Calculated properties

Within PBEsol on HSE06 bands with spin–orbit coupling, NaBC (P6₃/mmc) is found to have an electron mobility (directional average, 300 K) of 242.3 cm²/(V s), an electron mobility perpendicular to the c axis at room temperature of 170.8 cm²/(V s), a μe,∥c (300 K) of 385.1 cm²/(V s), a μp at room temperature (isotropic average) of 77.00 cm²/(V s), a μh (⊥ c, 300 K) of 108.6 cm²/(V s) and a μh along c at room temperature of 13.86 cm²/(V s).

Within PBEsol on HSE06 bands with spin–orbit coupling, GaAl₂N₃ (P3̄m1) (+2% uniaxial strain along [11-20]) is found to have an electron mobility (directional average, 300 K) of 503.6 cm²/(V s), a μn (∥ stress, 300 K) of 586.5 cm²/(V s), an electron mobility μe at room temperature averaged over directions normal to the stress axis of 462.2 cm²/(V s), a μp at room temperature (isotropic average) of 67.71 cm²/(V s), a μh along the stress axis at room temperature of 12.91 cm²/(V s) and a μp (⊥ stress, avg., 300 K) of 95.11 cm²/(V s).

Within PBEsol on HSE06 bands with spin–orbit coupling, SiTe₂ (I4̄2d) is found to have an electron mobility (directional average, 300 K) of 74.17 cm²/(V s), an electron mobility perpendicular to the c axis at room temperature of 67.69 cm²/(V s), a μe,∥c (300 K) of 87.13 cm²/(V s), a μp at room temperature (isotropic average) of 180.5 cm²/(V s), a μh (⊥ c, 300 K) of 157.5 cm²/(V s) and a μh along c at room temperature of 226.6 cm²/(V s).

Within PBEsol on HSE06 bands with spin–orbit coupling, As₂SSe₂ (R3̄m) is found to have an electron mobility (directional average, 300 K) of 473.3 cm²/(V s), an electron mobility perpendicular to the c axis at room temperature of 603.8 cm²/(V s), a μe,∥c (300 K) of 212.3 cm²/(V s), a mean mobility of electrons parallel to the strained plane at room temperature of 603.8 cm²/(V s), an electron mobility μe normal to the strain plane at room temperature of 212.3 cm²/(V s) and a μp at room temperature (isotropic average) of 117.5 cm²/(V s).

Ge2Si (P-3m1) (+1.5% biaxial strain in the (0001) plane) was studied in PBEsol on HSE06 bands with spin–orbit coupling (remark: doubtful), where its electron mobility (directional average, 300 K) equals 2898 cm²/(V s), its mean mobility of electrons parallel to the strained plane at room temperature equals 4226 cm²/(V s), its μp at room temperature (isotropic average) equals 2060 cm²/(V s), its μp (∥ strained plane, avg., 300 K) equals 1168 cm²/(V s) and its μh (300 K, perpendicular to the strained plane) equals 3843 cm²/(V s).

Experiment gives unstrained ZnTe (F-43m) a hole mobility of 100 cm²/(V s) (298 K). Experiment gives unstrained ZnTe (zincblende, F-43m) an electron mobility of 340 cm²/(V s) (300 K, intrinsic). Within PBEsol on HSE06 bands with spin–orbit coupling, wurtzite ZnTe (+1.2% biaxial strain in the (0001) plane) is found to have an electron mobility (directional average, 300 K) of 1093 cm²/(V s), a mean mobility of electrons parallel to the strained plane at room temperature of 1051 cm²/(V s), an electron mobility μe normal to the strain plane at room temperature of 1178 cm²/(V s), a μp at room temperature (isotropic average) of 101.8 cm²/(V s), a μp (∥ strained plane, avg., 300 K) of 97.21 cm²/(V s) and a μh (300 K, perpendicular to the strained plane) of 111.0 cm²/(V s).

Ga₂SSe₂ (Imm2) (+2% biaxial strain in the (001) plane) was studied in PBEsol on HSE06 bands with spin–orbit coupling, where its electron mobility (directional average, 300 K) equals 337.3 cm²/(V s), its mean mobility of electrons parallel to the strained plane at room temperature equals 339.1 cm²/(V s), its electron mobility μe normal to the strain plane at room temperature equals 333.7 cm²/(V s), its μp at room temperature (isotropic average) equals 12.01 cm²/(V s), its μp (∥ strained plane, avg., 300 K) equals 13.14 cm²/(V s) and its μh (300 K, perpendicular to the strained plane) equals 9.743 cm²/(V s).

In experiments on CdTe (F-43m), the electron mobility is 1050 cm²/(V s) (295 K) and the hole mobility is 100 cm²/(V s) (300 K, undoped). zincblende CdTe was studied in PBEsol on HSE06 bands with spin–orbit coupling, where its electron mobility (directional average, 300 K) equals 1176 cm²/(V s), its μn (∥ stress, 300 K) equals 1176 cm²/(V s), its electron mobility μe at room temperature averaged over directions normal to the stress axis equals 1176 cm²/(V s), its μp at room temperature (isotropic average) equals 87.68 cm²/(V s), its μh along the stress axis at room temperature equals 87.68 cm²/(V s) and its μp (⊥ stress, avg., 300 K) equals 87.68 cm²/(V s).

GeSi3 (Cmcm) was studied in PBEsol on HSE06 bands with spin–orbit coupling, where its electron mobility (directional average, 300 K) equals 909.3 cm²/(V s) and its μp at room temperature (isotropic average) equals 1005 cm²/(V s).

Within PBEsol on HSE06 bands with spin–orbit coupling, Mg₃NSb (Pm3̄m) (+0.8% biaxial strain in the (001) plane) is found to have an electron mobility (directional average, 300 K) of 415.5 cm²/(V s), a mean mobility of electrons parallel to the strained plane at room temperature of 400.6 cm²/(V s), an electron mobility μe normal to the strain plane at room temperature of 445.4 cm²/(V s), a μp at room temperature (isotropic average) of 228.2 cm²/(V s), a μp (∥ strained plane, avg., 300 K) of 178.4 cm²/(V s) and a μh (300 K, perpendicular to the strained plane) of 327.8 cm²/(V s).

Within PBEsol on HSE06 bands with spin–orbit coupling, zincblende SiGe is found to have an electron mobility (directional average, 300 K) of 942.5 cm²/(V s) and a μp at room temperature (isotropic average) of 1422 cm²/(V s).

As measured, ZnO (P63mc) has an electron mobility of 205 cm²/(V s) (wurtzite, highest observed; often 100-150), an electron mobility of 150 cm²/(V s) (hexagonal, single crystal, 9.3e+16 carriers per cm³, in the basal plane, Hall mobility, hydrothermal, n-type) and an electron mobility of 167 cm²/(V s) (hexagonal, single crystal, 9.3e+16 carriers per cm³, along c, Hall mobility, hydrothermal, n-type). Within PBEsol on HSE06 bands with spin–orbit coupling, wurtzite ZnO is found to have an electron mobility (directional average, 300 K) of 356.3 cm²/(V s), an electron mobility perpendicular to the c axis at room temperature of 384.2 cm²/(V s) and a μe,∥c (300 K) of 300.4 cm²/(V s).